AlBNAs (Pmm2), on the lattice of AlBNP by HISS+SOC → calculated band gap 0.00 eV
arsenic oxychloride (P4/nmm) by r²SCAN+D3(BJ) → calculated smallest direct gap 2.469 eV
Al4AsSb3 (P-4m2) by WC (remark: doubtful: it includes the strain energy of another functional's geometry) → energy of formation -0.20 eV per atom
Li2InGaSe4 (I-4) by PBEsol → energy of formation -0.86 eV per atom
NbCoRuSi2 (I-4m2), on the lattice of NbCoNiSi2 by HSE06 (remark: doubtful: the cells may be in different spin or electronic states, so their differences needn't come from the stated change) → lowest optical phonon at the zone centre (negative if imaginary) 127.8 cm⁻¹
Na2RuI6 (R-3) by HSE06 → hole mass (harmonic mean over directions) 0.500 m_e, largest spin moment on one atom 1.769 μB
TiRu2P2 (I4/mmm) by rSCAN → volume 14.1 Å³ per atom
Mo5W3 (P4/mmm) by r²SCAN → density 13.60 g/cm³, mean distance to the nearest neighbour 2.734 Å, lattice constant a 3.157 Å, lattice constant c 12.63 Å, mean distance from the Mo site to its first shell of neighbours 2.893 Å
Mn2Pb3Se2Te3 (R3m) by LDA (remark: not the ground state) → net moment 1.00 μB per atom
Ga2Al2N3As (P3m1), at 5 GPa by r²SCAN → lattice constant a 3.266 Å, lattice constant c 11.08 Å, density 5.036 g/cm³, mean distance to the nearest neighbour 1.977 Å, shortest distance from Al to its first shell of neighbours 1.893 Å, longest distance from Al to its first shell of neighbours 1.948 Å
B4 magnesium selenide by PET-OMat-S (machine-learned potential) → volume 26.9 Å³ per atom
Co2Si (P-62m), on the lattice of Pd2Si by r²SCAN → density of states within about 0.2 eV of the Fermi level 0.309 states/eV per atom, spin polarisation near the Fermi level -28.71 %, largest spin moment on one atom 1.864 μB
SnSi3 (R-3m), -1.5% biaxial strain in the (0001) plane by HSE12s → calculated smallest direct gap 1.081 eV, energy relative to the unstrained cell 6.271 meV/atom, mean in-plane stress, positive in tension -2.927 GPa
FrAuS (Cmcm) by PBEsol → lowest optical phonon at the zone centre (negative if imaginary) 23.70 cm⁻¹
1T-TaS2 (P-3m1) by LDA+SOC (remark: without LO-TO splitting) → top optical phonon 378 cm⁻¹ [experiment: TaS2 (2H, P63/mmc): highest zone-centre phonon = 400 cm⁻¹ (Raman spectroscopy)]
Al5Sb3Te3 (Pmm2) by PBEsol → hole mass (harmonic mean over directions) 0.580 m_e, shear modulus (Hill average) 20.07 GPa, Young's modulus (Hill average) 50.93 GPa, Poisson's ratio (Hill average) 0.269, longitudinal speed of sound in a polycrystal 3.804 km/s
MgLuNO (Pmma) by LDA → calculated smallest direct gap 1.214 eV
Na3Sr3P2Sb (P-62m) by LDA → calculated smallest direct gap 0.898 eV
AcLaTl2Se2S2 (P2/m) by HSE12s → calculated band gap 2.45 eV
HfZrNi4B4 (Cmmm) by LDA (VWN) → density of states within about 0.2 eV of the Fermi level 0.548 states/eV per atom
Y4Sb2S3 (P-3m1) by rVV10 → energy of formation -1.63 eV per atom
lanthanum oxytelluride (P-3m1) by RPA@r²SCAN (remark: doubtful: it includes the strain energy of another functional's geometry) → energy of formation -3.09 eV per atom
ScNbP2 (R-3m) by r²SCAN → density 4.814 g/cm³, mean distance to the nearest neighbour 2.570 Å, lattice constant a 3.627 Å, lattice constant c 18.15 Å, mean distance from the Nb site to its 6 nearest neighbours 2.556 Å
ruthenium metal, +1% uniaxial strain along [1-100] by GFN1-xTB (tight binding) (remark: without LO-TO splitting) → top optical phonon 196 cm⁻¹
SrSn3S4 (R-3m) by DD-RSH-CAM → calculated band gap 0.49 eV
La2ZnSi (Fm-3m) by optB88-vdW → energy of formation -0.49 eV per atom
InGaBi2S2 (Cm), +1.12% shear strain between [001] and [010] by rVV10 → energy relative to the unstrained cell 0.176 meV/atom, shear stress 0.166 GPa
YCu3P2 (P-3m1) by PBEsol → energy of formation -0.63 eV per atom
Ga2AlPAs2 (I-4m2), +1.6% biaxial strain in the (001) plane by r²SCAN → calculated smallest direct gap 1.574 eV
Sc3ZnAl2 (P4/mmm), -1.5% biaxial strain in the (110) plane by LDA → volume 17.4 Å³ per atom
KLaSn2O6 (Imm2) by r²SCAN → mean electron mass 0.38 electron masses
SnPt2Se6 (C2/m) by rVV10 → bulk modulus 43 GPa